Mg$_{2}$SrAs$_{2}$O$_{8}$ [R$\bar{3}$, No. 148] / PBEsol / volume: 12.2 Å³ per atom
VMo$_{2}$Se$_{2}$Te$_{4}$ [P3m1, No. 156], under biaxial strain of -1% in the (0001) plane / r2SCAN+rVV10 / volume: 24.4 Å³ per atom
NiUP$_{2}$ [P4/nmm, No. 129], under biaxial strain of +1.5% in the (001) plane / PBEsol / volume: 15.5 Å³ per atom
PdPt$_{5}$Ti$_{4}$ [P4/mmm, No. 123] / PET-MAD-S 1.6 (machine-learned potential) / volume: 15.4 Å³ per atom
Bi$_{3}$Cd$_{4}$Cs [P4/mmm, No. 123], uniaxial strain ∥ [110]: -1.2% / AM05 / volume: 33.3 Å³ per atom
TaVAl6 [Cmmm], +1% biaxial strain in the (010) plane / PBEsol / volume: 15.4 Å³ per atom
C8H6N2S6 [P21/c], at 0.5 GPa / HSE06+D3(BJ) / volume: 12.8 Å³ per atom [measured: C8H6N2S6 (P21/c) at ambient pressure: volume 13.60 Å³/atom (150 K, diffraction)]
Fe$_{3}$Se$_{4}$ (triiron tetraselenide) [C2/m, No. 12], uniaxial strain ∥ [100]: -2% / PET-OMat-S (machine-learned potential) / volume: 16.3 Å³ per atom [measured: unstrained Fe3Se4 (C2/m): volume 17.70 Å³/atom (diffraction)]
Ni$_{2}$CoFeB$_{4}$ [Pm, No. 6] / PET-OMat-S (machine-learned potential) / volume: 7.9 Å³ per atom
Ga$_{2}$Ni$_{2}$ScSr [P$\bar{3}$m1, No. 164] / PBEsol / volume: 18.6 Å³ per atom
Sn$_{4}$GeSiC$_{2}$ [Pm, No. 6], at a pressure of 8 GPa / PET-MAD-S 1.6 (machine-learned potential) / volume: 20.0 Å³ per atom
AgInSe2 [R-3m], -1% uniaxial strain along [11-20] / r2SCAN / volume: 22.5 Å³ per atom [measured: unstrained AgInSe2 (I-42d): volume 27.00 Å³/atom (diffraction)]
Lu2Co2O3Se2 [I4/mmm] / PET-OMat-S (machine-learned potential) (remark: not the ground state) / volume: 15.7 Å³ per atom
NiYb$_{2}$BaO$_{5}$ [Immm, No. 71] / HSE06 / volume: 13.0 Å³ per atom [measured: volume 13.11 Å³/atom (diffraction)]
Tb2O2Te [I4/mmm] / SevenNet-l3i5 (machine-learned potential) / volume: 19.6 Å³ per atom [measured: volume 19.32 Å³/atom (diffraction)]
Co$_{4}$V$_{3}$TiGe$_{4}$ [Pm, No. 6] / r2SCAN / volume: 12.8 Å³ per atom
AlIn$_{2}$As$_{2}$Sb [P$\bar{3}$m1, No. 164], under biaxial strain of -1% in the (0001) plane / r2SCAN / volume: 22.8 Å³ per atom
IrCr$_{2}$ [Fd$\bar{3}$m, No. 227], under biaxial strain of +0.5% in the (001) plane / HSE06 / volume: 12.0 Å³ per atom
Pb$_{3}$Sn$_{3}$S$_{2}$Te$_{4}$ [Pm, No. 6], uniaxial strain ∥ [100]: +0.5% / PBEsol / volume: 29.8 Å³ per atom
C6Al2Cl10N2S4 [P-1], at 1 GPa / r2SCAN+D3(BJ) / volume: 20.5 Å³ per atom [measured: C6Al2Cl10N2S4 (P-1) at ambient pressure: volume 22.63 Å³/atom (293 K, diffraction)]
HfSe$_{2}$ (hafnium(IV) selenide) [P4$_{2}$/nmc, No. 137] / r2SCAN / volume: 23.8 Å³ per atom
C26H16O2 [P21/c] / rVV10 (remark: doubtful: the cell isn't fully relaxed) / volume: 9.6 Å³ per atom [measured: volume 10.26 Å³/atom (296 K, diffraction)]
L12 MnPt3 [Pm-3m], spins parallel / AM05 / volume: 14.4 Å³ per atom [measured: MnPt3 (Pm-3m): volume 14.80 Å³/atom (diffraction)]
HgSnPbSe$_{3}$ [P2$_{1}$/m, No. 11] / HSE06 / volume: 30.5 Å³ per atom
AlIn$_{3}$P$_{3}$As [Cm, No. 8], under biaxial strain of +2.4% in the (010) plane / r2SCAN / volume: 25.7 Å³ per atom
AgCo$_{4}$WNb$_{2}$ [Pmmm, No. 47], uniaxial strain ∥ [100]: +3% / r2SCAN / volume: 13.5 Å³ per atom
Hf4Co2Cu [R-3m], -1.2% uniaxial strain along [0001] / r2SCAN / volume: 17.2 Å³ per atom
C6H2F4O2 [P21/c], at 2 GPa / rVV10 / volume: 9.5 Å³ per atom
Ni$_{5}$Mn [P$\bar{6}$2m, No. 189], under biaxial strain of -2.25% in the (0001) plane / PBEsol / volume: 10.3 Å³ per atom
C7H5NO5 [P-1] / rVV10 (remark: doubtful: the cell isn't fully relaxed) / volume: 9.6 Å³ per atom [measured: volume 9.91 Å³/atom (120 K, diffraction)]
RuAu4Cu3 [Pmmm] / HISS / volume: 15.0 Å³ per atom
Sc$_{4}$PSeS$_{2}$ [P2/m, No. 10], under biaxial strain of -2% in the (100) plane / PBEsol / volume: 17.7 Å³ per atom